Rh4TiAl5 intermetallic (space group P4/mmm) | PET-OMat-S (machine-learned potential) (remark: without LO-TO splitting) | highest zone-center phonon 390 cm-1
BeMg4S3Te2 (space group R3m) | SevenNet-l3i5 (machine-learned potential) | lowest optical phonon at the zone centre (negative if imaginary) -98.30 cm⁻¹
B2NP (space group P-4m2) | PBEsol (remark: without LO-TO splitting) | highest zone-center phonon 974 cm-1
ordered HfAuIn0.25Ga0.75 (space group P-43m) | PBEsol | hole mass (harmonic mean over directions) 0.522 m_e | shear modulus (Hill average) 56.32 GPa | Young's modulus (Hill average) 148.1 GPa | highest zone-centre vibration of the computed cell 194.0 cm⁻¹ | energy of mixing from HfAuIn and HfAuGa in the F-43m structure 8.944 meV/atom | Poisson's ratio (Hill average) 0.315
MgZn2S2Te (space group Imm2), -2.4% uniaxial strain along [100], other dimensions held | r²SCAN | energy relative to the unstrained cell 4.687 meV/atom | uniaxial stress, positive in tension -2.645 GPa
ordered LaCuGe0.5Si0.5 (space group P4mm) | r²SCAN | resistivity from phonons at 300 K (in the basal plane) 49.37 μΩ cm | resistivity from phonons at 300 K (along c) 227.6 μΩ cm | electron-phonon coupling constant λ 0.259 | electrons' mean free path at 300 K 7.036 nm
Ag2InGaTe4 (space group I-4), at 8 GPa | r²SCAN | lattice constant a 6.181 Å | lattice constant c 11.89 Å | density 6.660 g/cm³ | mean distance to the nearest neighbour 2.593 Å
BaCa2Ta2O8 (space group R3m) | r²SCAN | highest zone-centre vibration of the computed cell 959.4 cm⁻¹
Zr3IrRhNiAl3 (space group P-6) | LDA | computed band gap 0.0 eV
Sr2GeSe4 (space group P21/m) | r²SCAN+D3(BJ) | mean electronic relative permittivity 5.374 | long-wavelength refractive index (mean over directions) 2.318
YSc2InN4 (space group Cmmm), +0.5% biaxial strain in the (001) plane | PBEsol | energy relative to the unstrained cell 0.691 meV/atom | mean in-plane stress, positive in tension 1.983 GPa
ordered In0.2Ga0.4Al0.4As (space group I-4m2), -3% uniaxial strain along [110] | SevenNet-0 (machine-learned potential) | energy relative to the unstrained cell 3.606 meV/atom | uniaxial stress, positive in tension -1.529 GPa
ordered Sc0.75Al0.25N (space group Pm-3m), at 20 GPa | MACE-MPA-0 (machine-learned potential) | volume 10 Å³/atom
BaSbO3 (space group R-3) | HSE06 | computed band gap 1.6 eV [expt.: BaSbO3 (breathing-distorted cubic perovskite, Fm-3m): smallest direct gap = 2.54 eV (powder, 300 K, diffuse reflectance spectroscopy)]
ordered Mg0.2Cd0.4Zn0.4O (space group R3m) | r²SCAN | volume 13 Å³/atom
yttrium aluminum germanide (Y3Al4Ge2) (space group P-62m) | SevenNet-l3i5 (machine-learned potential) | volume 20 Å³/atom
hcp In | SevenNet-l3i5 (machine-learned potential) (remark: doubtful: it relaxed to a cell whose proportions differ from the given one's by over 8%) | energy relative to the I4/mmm structure 4.17 meV/atom
FrLiZnTeSe (space group C2221) | PBEsol | computed smallest direct gap 1.539 eV
PbSnSSe (space group R-3m) | PET-MAD-S 1.6 (machine-learned potential) | elastic constant C44 38.50 GPa | Poisson's ratio (Hill average) 0.290 | longitudinal speed of sound in a polycrystal 3.546 km/s | transverse speed of sound in a polycrystal 1.927 km/s | elastic Debye temperature 213.1 K
SnGe6C (space group P3m1), +2.25% uniaxial strain along [0001], other dimensions held | MACE-MPA-0 (machine-learned potential) | lowest optical phonon at the zone centre (negative if imaginary) 37.96 cm⁻¹
TiNi2P2 (space group I4/mmm) | PBEsol | density of states within about 0.2 eV of the Fermi level 0.377 states/eV per atom | shear modulus (Hill average) 45.56 GPa | Young's modulus (Hill average) 126.9 GPa | elastic constant C11 286.6 GPa | elastic constant C12 110.4 GPa | elastic constant C13 167.9 GPa
Li3Au (space group Fm-3m) | MACE-MPA-0 (machine-learned potential) | formation energy -0.4 eV/atom
Lu2Ga2P2SbAs (space group P2) | r²SCAN | density 6.670 g/cm³ | mean distance to the nearest neighbour 2.496 Å | lattice constant a 4.304 Å | lattice constant b 6.536 Å | lattice constant c 6.620 Å | β of the conventional cell 90.89 °
calcium magnesium aluminum selenide (Ca2MgAl2Se6) (space group P1) | PET-OMat-S (machine-learned potential) (remark: doubtful: the cell and its end members may not have kept one structure) | energy of mixing from Mg3Al2Se6 and Ca3Al2Se6 in the R3 structure 19.40 meV/atom
A15 V3Pt (space group Pm-3n), +1.5% uniaxial strain along [110] | HISS | volume 13 Å³/atom [expt.: unstrained V3Pt (Pm-3n): volume = 13.95 Å³/atom (diffraction)]
scandium manganese germanide (ScMnGe) (space group P-62m) | TPSS | density of states within about 0.4 eV of the Fermi level 0.887 states/eV per atom | spin polarisation near the Fermi level -29.26 % | largest spin moment on one atom 3.091 μB
BaBeSbH (space group P3m1) | PET-OMAD-S (machine-learned potential) | elastic constant C44 38.88 GPa | Poisson's ratio (Hill average) 0.206 | longitudinal speed of sound in a polycrystal 4.128 km/s | transverse speed of sound in a polycrystal 2.513 km/s | elastic Debye temperature 302.0 K
LuNi4In (space group F-43m) | r²SCAN (remark: without LO-TO splitting) | highest zone-center phonon 313 cm-1
thallium hafnium bromide (Tl2HfBr6) (space group C2/m) | r²SCAN | electron effective mass 1.47 m_e
Pt4Ag (space group R-3m) | HSE06 | computed band gap 0.0 eV
Mg2Rh intermetallic (space group P-3m1) | r²SCAN | density of states within about 0.2 eV of the Fermi level 0.425 states/eV per atom | Drude plasma energy (mean over directions) 5.210 eV | Drude plasma energy (in the basal plane) 5.288 eV | Drude plasma energy (along c) 5.050 eV | resistivity times mean free path, ρλ (mean over directions) 12.13 10⁻¹⁶ Ω m² | resistivity times mean free path, ρλ (in the basal plane) 11.82 10⁻¹⁶ Ω m²
Ag2ZnSiTe4 (space group I-42m) | MN15-L | computed smallest direct gap 0.684 eV